DFT results

formula; symmetry; lab value; functional; result
potassium molybdenum chloride (KMoCl5); C2/c; -; HSE; maximum magnitude of the atomic-sphere moment μ(Mo) 1.35 μ_B
Li7Sn2; Cmmm; -; r²SCAN; "CIELAB lightness 77; colour parameter a* -2; b* value 4; chroma in the CIE L*a*b* colour space 4"
RbOCN; Ima2; -; r²SCAN; "zz component of the O electric-field-gradient tensor in its principal axis system 11.3 ×10²¹ V/m²; electric field gradient asymmetry η at the oxygen nucleus 0.02; absolute value of the nuclear quadrupole coupling constant of oxygen 6.99 MHz; highest nuclear quadrupole resonance frequency of oxygen 2.10 MHz; zz component of the N electric-field-gradient tensor in its principal axis system -1.35 ×10²¹ V/m²; electric field gradient asymmetry η at the nitrogen nucleus 0.36"
Y-Zn-Sn compound Y2Zn6Sn3; P-62m; -; r²SCAN; ρλ product along the least favorable axis 43.0 ×10⁻¹⁶ Ω m²
calcium copper neptunium selenide (CaCuNpSe3); Cmcm; -; r²SCAN; "closest Cu–Se contact distance 2.44 Å; closest Np–Se contact distance 2.92 Å; closest Ca–Se contact distance 3.00 Å"
potassium manganese indium oxide (K2MnIn2O6); C2/m; -; r²SCAN+U; energy separation to the next valence band of the same spin 0.02 eV
C8H24N4O20P4; P-1; -; r²SCAN+rVV10 shifted to the HSE06 gap; "refractive index n at 39° from [100] (λ = 589 nm) 1.54; 589 nm refractive index for polarization 38° off the c-axis 1.57; refractive index for 589 nm light polarised at an angle of 50° to the b-axis 1.58"
RbTlCaI4; I4mm; -; r²SCAN+rVV10; "zz component of the Rb electric-field-gradient tensor in its principal axis system -2.25 ×10²¹ V/m²; electric field gradient asymmetry η at the rubidium nucleus 0.00; absolute value of the nuclear quadrupole coupling constant of rubidium 7.26 MHz; highest nuclear quadrupole resonance frequency of rubidium 3.63 MHz; zz component of the Tl electric-field-gradient tensor in its principal axis system -13.8 ×10²¹ V/m²; electric field gradient asymmetry η at the thallium nucleus 0.00"
C20H20N4O6S2; P-1; -; r²SCAN+rVV10; "conduction-band density-of-states effective mass 4.7 m_0; conduction-band effective DOS at 300 K 2.6e+20 cm^-3; energy difference between the first and second conduction bands 0.12 eV; effective mass of a hole (m*_h) 14 m_0; effective hole mass for density of states calculations 8.4 m_0; 300 K effective density of valence-band states N_V 6.1e+20 cm^-3"
Rb2Hg2UI6; C2/m; -; r²SCAN+rVV10; "formation energy relative to the convex hull 114 meV/atom; cohesive energy per atom 2.67 eV/atom; density 5.27 g/cm³; formation energy with SOC -1.017 eV/atom"
thorium tin carbide (Th3SnC); Cmcm; -; r²SCAN; "thorium 6d occupation number per atom 2.7; barycentre of the filled part of the Th 6d band referenced to the Fermi energy -1.91 eV; thorium 5f occupation number per atom 0.4; barycentre of the filled part of the Th 5f band referenced to the Fermi energy -1.51 eV; tin 5s occupation number per atom 1.3; barycentre of the filled part of the Sn 5s band referenced to the Fermi energy -7.36 eV"
lead yttrium indium chloride (PbYInCl6); P-31c; -; r²SCAN+rVV10; "electron effective mass in the ab plane 1.4 m_0; m_e* along c 3.0 m_0"
praseodymium phosphide (PrP2); P21/c; -; r²SCAN; "real part of the dielectric function at 633 nm 15; ε″(633 nm) 12"
potassium cadmium vanadium chloride (KCdVCl6); Cc; -; r²SCAN+U+rVV10; "zz component of the K electric-field-gradient tensor in its principal axis system -0.59 ×10²¹ V/m²; electric field gradient asymmetry η at the potassium nucleus 0.07; absolute value of the nuclear quadrupole coupling constant of potassium 0.866 MHz; highest nuclear quadrupole resonance frequency of potassium 0.433 MHz; zz component of the Cd electric-field-gradient tensor in its principal axis system 1.93 ×10²¹ V/m²; electric field gradient asymmetry η at the cadmium nucleus 0.70"
La-Pd-Cu-Ga compound LaPdCu2Ga2; Cmmm; -; r²SCAN; "unscreened Drude plasma frequency ħω_p 5.06 eV; unscreened plasma energy (minimum over polarisation directions) 4.03 eV; energy of the lowest-lying plasmon 13.58 eV; Q_LSP (−ε′/ε″) at 633 nm 0.40; total solar absorptance of an opaque surface 38 %; visible light transmittance of a 10 nm film 35 %"
La-Pd-Ga-Al compound LaPd4Ga2Al; R-3m; -; r²SCAN; "interband contribution to ε_2 at 0.5 eV 90; interband contribution to ε_2 at 0.75 eV 42; interband contribution to ε_2 at 1 eV 30; interband contribution to ε_2 at 1.25 eV 25; interband contribution to ε_2 at 1.5 eV 17; interband contribution to ε_2 at 2 eV 8.1"
příbramite (CuSbSe2); Pnma; Young's modulus 53 GPa; r²SCAN+rVV10; "modulus of rigidity (G) 24.7 GPa; tensile modulus 63.5 GPa; transverse contraction ratio 0.28; density 6.06 g/cm³; K 48.9 GPa; universal anisotropy 0.20"
Sm-Ga compound Sm5Ga3; I4/mcm; -; r²SCAN; "average Sm Bader charge 1.11 e; average Ga Bader charge -1.84 e"
bismuth fluoride (BiF5); I4/m; -; r²SCAN+rVV10; m_e* 0.96 m_0
Cs2SeOF4; Cmcm; -; r²SCAN; m_e* 2.30 m_0
Nd3Ag4Sn4; Immm; -; r²SCAN; "closest Ag–Sn contact distance 2.77 Å; closest Nd–Sn contact distance 3.25 Å; closest Nd–Ag contact distance 3.31 Å"
Tl4HgF4; I4/m; -; r²SCAN+rVV10; m_e* 0.36 m_0
orthorhombic WBi2O6; Pca21; -; r²SCAN; "oxygen 2p occupation number per atom 4.9; oxygen 2p band centre (filled states only, valence band top at zero) -2.63 eV"
Mg-Rh-Ir-Ga compound Mg3RhIr2Ga3; P-62m; -; r²SCAN; "zz component of the Ga electric-field-gradient tensor in its principal axis system 9.19 ×10²¹ V/m²; electric field gradient asymmetry η at the gallium nucleus 0.36; absolute value of the nuclear quadrupole coupling constant of gallium 38.0 MHz; highest nuclear quadrupole resonance frequency of gallium 19.4 MHz"